First-principles data

VTiLa₂O₆ (space group P2₁/c, monoclinic) by r2SCAN+U with independent particles and r2SCAN+U's gap -> spread of the absorption onset energy E_onset between polarisations 0.12 eV, independent-particle electronic dielectric constant 7.40, α(589 nm) 0.30 per μm, theoretical maximum solar cell efficiency for a film 30 nm thick 11.7 %
InGa3As4 (space group P-43m) by r2SCAN+rVV10 with independent particles and G0W0's gap -> spread of the absorption onset energy E_onset between polarisations 0.00 eV, independent-particle electronic dielectric constant 10.99, theoretical maximum solar cell efficiency for a film 30 nm thick 8.6 %, α(589 nm) 6.06 per μm
TaDyN₂Se (space group P3m1, trigonal) by r2SCAN with independent particles and G0W0's gap -> spread of the absorption onset energy E_onset between polarisations 0.14 eV, independent-particle electronic dielectric constant 8.77, theoretical maximum solar cell efficiency for a film 500 nm thick 7.3 %, α(589 nm) 0.00 per μm
OsFeCa₂O₆ (space group P2₁/c, monoclinic), gap: own, wavelength: 589, thickness: 50 by r2SCAN+U with independent particles and r2SCAN+U's gap -> spread of the absorption onset energy E_onset between polarisations 0.04 eV, α(589 nm) 22.23 per μm, theoretical maximum solar cell efficiency for a film 50 nm thick 21.9 %, independent-particle electronic dielectric constant 7.31
Rb2Te2 (space group Pbam) by r2SCAN+rVV10 with independent particles and HSE06's gap -> spread of the absorption onset energy E_onset between polarisations 1.36 eV, independent-particle electronic dielectric constant 5.22, theoretical maximum solar cell efficiency for a film 500 nm thick 19.2 %, α(589 nm) 10.17 per μm
LiLuMg12Se13S (space group P3m1), gap: G0W0, wavelength: 589, thickness: 500 by r2SCAN with independent particles and G0W0's gap -> spread of the absorption onset energy E_onset between polarisations 1.98 eV, α(589 nm) 0.00 per μm, theoretical maximum solar cell efficiency for a film 500 nm thick 4.9 %, independent-particle electronic dielectric constant 5.26
GaIn₂NaSe₃ (space group Pnnm, orthorhombic) by r2SCAN with independent particles and HSE06's gap -> spread of the absorption onset energy E_onset between polarisations 0.54 eV, independent-particle electronic dielectric constant 9.05, theoretical maximum solar cell efficiency for a film 500 nm thick 29.9 %, α(589 nm) 7.94 per μm
germanium(II) sulfide (GeS) (space group R3̄m, rhombohedral) by r2SCAN+D4 with independent particles and HSE06's gap -> spread of the absorption onset energy E_onset between polarisations 0.24 eV, theoretical maximum solar cell efficiency for a film 500 nm thick 9.3 %, independent-particle electronic dielectric constant 13.66, α(589 nm) 24.34 per μm; vs lab value: GeS (Pnma): electronic permittivity 14.8 (along c)
GaIn₂SiS₃ (space group P3̄m1, trigonal) by r2SCAN with independent particles and HSE06's gap -> spread of the absorption onset energy E_onset between polarisations 1.52 eV, independent-particle electronic dielectric constant 7.22, theoretical maximum solar cell efficiency for a film 500 nm thick 24.6 %, α(589 nm) 1.58 per μm
NaB₃Se₅ (space group Pna2₁, orthorhombic), gap: HSE06, wavelength: 589, thickness: 500 by r2SCAN with independent particles and HSE06's gap -> spread of the absorption onset energy E_onset between polarisations 0.07 eV, α(589 nm) 0.00 per μm, theoretical maximum solar cell efficiency for a film 500 nm thick 2.2 %, independent-particle electronic dielectric constant 5.15, reciprocal dispersive power 11.8
boron fluoride oxide (BOF) (space group Pca2₁, orthorhombic), gap: G0W0, wavelength: 308, thickness: 500 by r2SCAN with independent particles and G0W0's gap -> spread of the absorption onset energy E_onset between polarisations 0.39 eV, α(308 nm) 0.00 per μm, theoretical maximum solar cell efficiency for a film 500 nm thick 0.0 %, independent-particle electronic dielectric constant 2.05, reciprocal dispersive power 175.4
Ga₂As₂H₂ICl (space group Pm, monoclinic) by r2SCAN with independent particles and HSE06's gap -> spread of the absorption onset energy E_onset between polarisations 1.86 eV, independent-particle electronic dielectric constant 5.76, theoretical maximum solar cell efficiency for a film 500 nm thick 24.1 %, α(589 nm) 2.89 per μm
Li₆BP₃O₈ (space group Pm, monoclinic) by r2SCAN with independent particles and HSE06's gap -> spread of the absorption onset energy E_onset between polarisations 1.35 eV, independent-particle electronic dielectric constant 3.67, theoretical maximum solar cell efficiency for a film 500 nm thick 30.8 %, α(589 nm) 7.76 per μm
ZnCu₂SiTe₃S (space group Cm, monoclinic) by r2SCAN with independent particles and HSE06's gap -> spread of the absorption onset energy E_onset between polarisations 0.31 eV, independent-particle electronic dielectric constant 8.79, theoretical maximum solar cell efficiency for a film 30 nm thick 8.4 %, α(589 nm) 7.28 per μm
MgFeScO4 (space group P4122), gap: HSE06, wavelength: 193, thickness: 500 by r2SCAN+U with independent particles and HSE06's gap -> spread of the absorption onset energy E_onset between polarisations 0.03 eV, α(193 nm) 26.57 per μm, theoretical maximum solar cell efficiency for a film 500 nm thick 0.0 %, independent-particle electronic dielectric constant 3.84, reciprocal dispersive power 26.3
tungsten(IV) sulfide (WS₂) (space group P6₃/mmc, hexagonal) by r2SCAN with independent particles and HSE06's gap -> spread of the absorption onset energy E_onset between polarisations 0.57 eV, independent-particle electronic dielectric constant 11.46, theoretical maximum solar cell efficiency for a film 500 nm thick 6.4 %, α(589 nm) 0.00 per μm; vs lab value: WS2 (3R, R3m): electronic permittivity 6.8 (along c, 77 K, derived from reflectance at 0.83 um, liquid-nitrogen temperature)